P-AuBr, -1.5% [100] uniaxial strain / HSE06@PBE / calculated band gap: 2.3 eV
Ni3CoSi8 (Pmmm), biaxially strained by -0.75% in the (001) plane / GFN1-xTB (tight binding) / volume: 14 Å³/atom
galena (PbS) / HSE06 / calculated band gap: 0.9 eV [measured: band gap 0.41 eV (cubic, 298 K)]
HgZnTl2Br6 (P4/mmm), 4.5 GPa / PBEsol / density of states within about 0.2 eV of the Fermi level: 0.049 states/eV per atom
Ni6PtFe (P4/mmm) / PBEsol / formation energy: -0.1 eV/atom
ZrBaGe2 (Pmn21) / WC / calculated band gap: 0.0 eV
ordered Hf0.5Zr0.5O2 (P-4m2), biaxially strained by -0.8% in the (001) plane / PET-MAD-S 1.6 (machine-learned potential) / volume: 11 Å³/atom
VTi2CN2 (C2/m), biaxially strained by -0.5% in the (100) plane / LDA / density of states within about 0.4 eV of the Fermi level: 0.422 states/eV per atom / energy relative to the unstrained cell: 0.862 meV/atom / mean in-plane stress, positive in tension: -3.181 GPa
KSbS2 (R-3m) / PET-MAD-S 1.6+D3(BJ) (machine-learned potential) / elastic constant C44: 30.22 GPa / Poisson's ratio (Hill average): 0.247 / longitudinal speed of sound in a polycrystal: 4.586 km/s / transverse speed of sound in a polycrystal: 2.659 km/s / elastic Debye temperature: 297.4 K
ordered InP0.75Sb0.25 (Amm2) / PBE / formation energy: -0.2 eV/atom
PbHgNa2Li4 (P4/mmm) / PBEsol / volume: 21 Å³/atom
GaInLu3N5 (R3m) / r²SCAN+rVV10 / electron effective mass: 0.42 m_e
PbZnTe2 (P-4m2) / LDA / formation energy: -0.2 eV/atom
GeSi2O6 (C222) / GLLB-SC / electron effective mass: 0.61 m_e
demicheleite-(Br) (BiSBr) (Pnma), +1.5% uniaxial strain along [010] / PBE+D3(BJ) / hole mass (harmonic mean over directions): 0.742 m_e / energy relative to the unstrained cell: 0.835 meV/atom / uniaxial stress, positive in tension: 0.669 GPa
PbPtTh (P-62m) / PBEsol / calculated band gap: 0.0 eV
2H-SiC (P63mc), -0.5% uniaxial strain along [11-20] / GFN1-xTB (tight binding) / calculated band gap: 2.7 eV [measured: unstrained SiC (2H, P63mc): band gap 3.2 eV]
SrSe (Fm-3m), using the SrTe cell parameters / r2SCAN / bulk modulus: 17 GPa [measured: unstrained SrSe (6-coordinated): bulk modulus 45.2 GPa]
Be3MgS2Se2 (R3m) / PET-OMat-S (machine-learned potential) / formation energy: -0.9 eV/atom
V2W3C2N3 (Pm) / LDA / shortest distance from W to its first shell of neighbours: 2.136 Å / longest distance from W to its first shell of neighbours: 2.151 Å
Al4TeSe2S (P3m1) / PBE+D3(BJ) / hole mass (harmonic mean over directions): 0.309 m_e / shear modulus (Hill average): 18.59 GPa / Young's modulus (Hill average): 46.33 GPa / elastic constant C11: 90.24 GPa / elastic constant C12: 23.64 GPa
GaZnPS (R3m), biaxially strained by -0.5% in the (0001) plane / r2SCAN / volume: 20 Å³/atom
zinc-blende GaP / HSE06 / calculated smallest direct gap: 2.348 eV [measured: smallest direct gap 2.78 eV (E0 end point of the alloy series)]
SnGeSi10 (Cm), biaxially strained by -2% in the (100) plane / AM05 (remark: doubtful: the gap is so narrow that the bands may be inverted) / hole mass (harmonic mean over directions): 0.207 m_e
B2NP (Cm) / PBE+D3(BJ) / volume: 10 Å³/atom
RbBr (Pm-3m) / PBE / volume: 37 Å³/atom [measured: RbBr (Fm-3m): volume 40.65 Å³/atom (diffraction)]
Ge4SSe2Te (Pm), ε = -2.25% along [010], all other strain components zero / rev-vdW-DF2 (remark: doubtful: the gap is so narrow that the bands may be inverted) / electron effective mass: 0.27 m_e
C14 Laves phase Mn2Th, shear strain of +1.5% between the [0001] and [1-100] directions / PBEsol / density of states within about 0.4 eV of the Fermi level: 1.306 states/eV per atom / spin polarisation near the Fermi level: -4.80 % / largest spin moment on one atom: 1.705 μB / energy relative to the unstrained cell: 0.389 meV/atom / shear stress: 0.508 GPa
TaTe2, free-standing 2D crystal, in-plane strain: +3%, biaxial / LDA / density of states within about 0.2 eV of the Fermi level: 0.928 states/eV per atom / energy relative to the unstrained cell: 18.52 meV/atom / mean in-plane stress, positive in tension: 2.829 N/m
Bi2Cu3Ag3 (Pmm2) / PBE / density: 10.10 g/cm³ / mean distance to the nearest neighbour: 2.740 Å / lattice constant a: 4.478 Å / lattice constant b: 5.841 Å / lattice constant c: 5.862 Å / mean distance from the Bi site to its 12 nearest neighbours: 3.120 Å
InScO3 (R3c), +1% biaxial strain in (10-10), no Poisson relaxation / PBEsol / lowest optical phonon at the zone centre (negative if imaginary): 134.8 cm⁻¹
W3Ti2HfN6 (P3m1) / r2SCAN / density: 12.31 g/cm³ / mean distance to the nearest neighbour: 2.174 Å / lattice constant a: 2.890 Å / lattice constant c: 16.96 Å / mean distance from the W site to its 6 nearest neighbours: 2.200 Å